Computed values

## SnPb₃C₂Ge₂ in No. 25
r²SCAN results
formation energy: 0.88 eV per atom

## Mg₂YSi₂ in No. 123, +1.6% biaxial strain in (001), no Poisson relaxation
r²SCAN results
mean distance to the nearest neighbour: 2.656 Å
shortest distance from Y to its first shell of neighbours: 3.208 Å
longest distance from Y to its first shell of neighbours: 3.208 Å

## Au2ZnAsS4 in I-42m
SG4 results
volume: 21.3 Å³ per atom

## Nb₄SiGe₃Se₄ in No. 121
rVV10 results
volume: 19.8 Å³ per atom

## Zn₄Al₃GaAs₄O₄ in No. 1
HSE results
formation energy: -1.04 eV per atom

## LaCu₃Al₂ in No. 191
GGA-PBEsol results
remark: doubtful
density of states within about 0.2 eV of the Fermi level: 0.445 states/eV per atom

## MgAuAs in No. 186
PET-OMAD-S (machine-learned potential) results
remark: without LO-TO splitting
highest zone-center phonon frequency: 220 cm⁻¹

## CaMg2P2O8 in P-3
MACE-MPA-0 (machine-learned potential) results
bulk modulus: 79 GPa

## Hg₂Cd₂S₃Se in No. 156
GGA-PBEsol results
formation energy: -0.40 eV per atom

## BaSr4N2Se2 in C2/m
GGA-PBEsol results
remark: doubtful
mean electronic relative permittivity: 6.543
long-wavelength refractive index (mean over directions): 2.558

## wurtzite MgTe in P63mc, -1.5% biaxial strain in the (0001) plane
WC results
remark: without LO-TO splitting
highest zone-center phonon frequency: 270 cm⁻¹

## MoOBr₂I₂ in No. 12
rVV10 results
bulk modulus: 32 GPa

## TaMnIrTl in No. 216
SevenNet-0 (machine-learned potential) results
volume: 16.7 Å³ per atom

## Cd2Zn3SSe4 in Cm
HSE results
formation energy: -0.83 eV per atom

## D03 Mg₃Y in No. 225
GGA-PBEsol results
longitudinal speed of sound in a polycrystal: 5.324 km/s
transverse speed of sound in a polycrystal: 3.143 km/s
elastic Debye temperature: 360.1 K

## NaIn3P2S2 in P-4m2
HSE results
density: 3.880 g/cm³
mean distance to the nearest neighbour: 2.549 Å
lattice constant a: 4.121 Å
lattice constant c: 12.44 Å
mean distance from the S site to its 4 nearest neighbours: 2.627 Å

## VRh in No. 221, using the VCo cell parameters
PBEsol+SOC results
density of states within about 0.2 eV of the Fermi level: 1.500 states/eV per atom
largest spin moment on one atom: 0.955 μB
largest orbital moment on one atom, in size: 0.001 μB

## RhNiCu₆ in No. 123
GGA-PBEsol results
volume: 11.5 Å³ per atom

## RhAg₂Zn₄ in No. 139
r²SCAN results
computed band gap: 0.00 eV

## CdAlPSe in No. 160
GGA-PBEsol results
bulk modulus: 68 GPa

## ordered Rb₀.₅K₀.₅F in No. 225
r²SCAN results
computed smallest direct gap: 7.433 eV

## Sc₄SiO₈ in No. 12
GGA-PBEsol results
computed smallest direct gap: 3.671 eV

## Sc2B3N5 in I-4m2, at 2 GPa
HSE results
computed smallest direct gap: 1.256 eV

## ScAgCuAl in No. 216
rMS-RPBEl results
density of states within about 0.2 eV of the Fermi level: 0.404 states/eV per atom
mean Fermi velocity: 5.926 10⁵ m/s

## Y₂B₂O₄SeS in No. 8
r²SCAN results
remark: without LO-TO splitting
highest zone-center phonon frequency: 1503 cm⁻¹

## PbO in No. 87, strained +3.6% in shear between [100] and [001]
rVV10 results
energy relative to the unstrained cell: 0.540 meV/atom
shear stress: 0.207 GPa

## NiCN2 in R-3m, -3% biaxial strain in the (0001) plane
r²SCAN results
volume: 9.4 Å³ per atom
measured: unstrained NiCN2 (P63/mmc): volume 9.98 Å³/atom (293 K, diffraction)

## NbIrCo in No. 194, uniaxial [112̄0] strain of +3.6%, laterally clamped
PET-OMat-S (machine-learned potential) results
remark: without LO-TO splitting
highest zone-center phonon frequency: 214 cm⁻¹

## BaMg3La2 in P4/mmm
MACE-MPA-0 (machine-learned potential) results
lowest optical phonon at the zone centre (negative if imaginary): 53.47 cm⁻¹

## CsTiO₆Cl in No. 149
DFT-LDA results
elastic constant C33: 85.45 GPa
elastic constant C44: 17.76 GPa
Poisson's ratio (Hill average): 0.333
longitudinal speed of sound in a polycrystal: 5.291 km/s
transverse speed of sound in a polycrystal: 2.649 km/s
elastic Debye temperature: 361.0 K

## ordered Ba₀.₂Ca₀.₈O in No. 12
GGA-PBEsol results
static dielectric constant: 27.5

## BaIr₂Sn₂ in No. 139
r2SCAN+rVV10 results
volume: 23.6 Å³ per atom